DFT results

Mn4GaTl (Cmmm) / DFT (r2SCAN) (remark: doubtful: a missing or small moment may come from starting with too little spin, or none) / formation energy 0.63 eV per atom
Ti2RuSi2 (P4/mbm) / PET-OMAD-S (machine-learned potential) / formation energy -0.84 eV per atom
Nb6AgPd3 (Amm2) / hybrid DFT (HSE06) / formation energy -0.23 eV per atom
RuCoAl2 (P4/mmm) / SevenNet-l3i5 (machine-learned potential) / formation energy -0.67 eV per atom
W3Se4 (P6_3/m) / DFT-PBEsol / formation energy -0.15 eV per atom
InSbTe3 (P3m1) / rVV10 / formation energy -0.17 eV per atom
Ga3AlN2Sb2 (Pm) / hybrid DFT (HSE06) (remark: doubtful: it includes the strain energy of another functional's geometry) / formation energy -0.15 eV per atom
Y4AsP2Sb (Imma), Imma order with 62% unlike pairs / r2SCAN-L (remark: doubtful: it includes the strain energy of another functional's geometry) / formation energy -1.59 eV per atom
Ag2NiSn (P3m1) / PET-OMat-S (machine-learned potential) / formation energy 0.14 eV per atom
Co7RhNi2 (P3m1) / SevenNet-l3i5 (machine-learned potential) / formation energy 0.02 eV per atom
SnGe2O6 (P-31m) / TPSS / formation energy -1.70 eV per atom
WAu7 (Fm-3m) / mBEEF / formation energy 0.37 eV per atom
MgCd3Se4 (C2/m) / WC (remark: doubtful: it includes the strain energy of another functional's geometry) / formation energy -0.71 eV per atom
CaIr2Al7 (I4/mmm) / r2SCAN+rVV10+SOC / formation energy -0.55 eV per atom
Mg5In (Amm2) / r2SCAN+SOC / formation energy -0.05 eV per atom
Mg6SnO8 (Fm-3m) / hybrid DFT (HSE06) / formation energy -2.57 eV per atom
SrCd2YTe4 (P2/m) / r2SCAN+SOC / formation energy -1.06 eV per atom
Cs3RbS2 (P-4m2) / DFT (r2SCAN) / formation energy -1.24 eV per atom
Ni7PtSn8 (P-3m1) / DFT (LDA) (remark: doubtful: it includes the strain energy of another functional's geometry) / formation energy -0.36 eV per atom
Y2Cu2Al (Cmmm) / DFT-PBEsol / formation energy -0.36 eV per atom
Mg2ZrCu (Cmcm) / TM (remark: doubtful: it includes the strain energy of another functional's geometry) / formation energy 0.03 eV per atom
Ba4CaTe5 (R-3m) / hybrid DFT (HSE06) / formation energy -1.99 eV per atom
Cs6H2ClF3 (Cm) / DFT (r2SCAN) / formation energy -1.87 eV per atom
IrSi (Pmmn) / DFT (LDA) (remark: doubtful: it includes the strain energy of another functional's geometry) / formation energy -0.57 eV per atom [experiment: IrSi (Pnma): formation enthalpy = -127.6 kJ/mol (powder, high-temperature mixing calorimetry)]